Calculated properties

VMoGe4 [Cmme, #67], superlattice with 2/2 periodicity | GGA-PBEsol | Debye temperature (elastic) 528.6 K
Ru2SiGe [Fm-3m], 1 + 1 superlattice | DFT-LDA | Debye temperature (elastic) 460.2 K
CaPd2Al [Pmmn] | MACE-MPA-0 (machine-learned potential) | Debye temperature (elastic) 225.8 K
KSbSTe [P2_1/m, #11] | MACE-MPA-0 (machine-learned potential) | Debye temperature (elastic) 173.2 K
ordered Zr0.5Ti0.5Al3 [I4mm, #107], superlattice with 1/1 periodicity | EAM (force field) | Debye temperature (elastic) 250.3 K
Co3Cu [Imm2, #44] | EAM (force field) | Debye temperature (elastic) 403.3 K
NdCo2Cd [Pmma, #51] | PET-OMat-S (machine-learned potential) | Debye temperature (elastic) 269.4 K
Ba2LiCuAs2 [C2/m, #12], superlattice with 1/1 periodicity | PET-MAD-S 1.6 (machine-learned potential) | Debye temperature (elastic) 213.1 K
Zr2PdAuGa2 [P-3m1, #164], superlattice with 2/2 periodicity | GGA-PBEsol | Debye temperature (elastic) 319.0 K
LaFeGe [P4/nmm, #129] | GGA-PBEsol | Debye temperature (elastic) 271.5 K
Nb2Co2SiGe [P2_1/m, #11], superlattice with 2/2 periodicity | MACE-MPA-0 (machine-learned potential) | Debye temperature (elastic) 490.5 K
MnNiN [P2/m], 1 + 1 superlattice | SevenNet-0 (machine-learned potential) | Debye temperature (elastic) 375.0 K
Ba2MoWO8 [I-4, #82], superlattice with 1/1 periodicity | SevenNet-l3i5 (machine-learned potential) | Debye temperature (elastic) 262.9 K
CaMgTaN3 [C2, #5] | PET-MAD-S 1.6 (machine-learned potential) | Debye temperature (elastic) 450.8 K
C54 TiSi2 [Fddd, #70] | GGA-PBEsol | Debye temperature (elastic) 734.8 K; vs measured: Debye temperature = 662 K (single crystal, calorimetric, T^3 term of the specific heat)
YZrNi2Al [Imm2] | PET-OMat-S (machine-learned potential) | Debye temperature (elastic) 273.9 K